Simulation summary

Measurements on Ba3GeO (Pnma) find a band gap of 0.58 eV (orthorhombic inverse perovskite, ceramic, 300 K, diffuse reflectance).
Q: What does G0W0 with spin-orbit coupling give for Ba3GeO [No. 62]?
A: The theoretical band-gap energy is 0.7 eV.

Q: What does r²SCAN give for K2Y3BO4N2 [No. 166]?
A: The formation enthalpy is -2.5 eV atom⁻¹.

Q: What does r²SCAN give for Hf2TaN3 [No. 164]?
A: The cell volume per atom is 11 Å³/atom.

Task: estimate the HSE06 result for K3VO4 [No. 198].
Answer: theoretical band-gap energy 5.7 eV

Q: What does r²SCAN give for Y7CdGa16 [No. 191]?
A: The cell volume per atom is 21 Å³/atom.

Q: What does HSE06 give for GdSnI8O23Cl [No. 1]?
A: The theoretical Eg^dir is 3.93 eV.

In the lab, TaSe2 (R3m) shows a density of 8.6 g/cm³ (3R).
Q: What does r2SCAN+D4 give for 3R-TaSe2?
A: The crystallographic density Dx is 8.27 g/cm³ and the formation energy ΔEcp relative to the most competing phases is -77 meV per atom.

Task: estimate the r2SCAN+rVV10 result for La5Cu3Ga2Si3BrF [No. 160].
Answer: theoretical band-gap energy 0.0 eV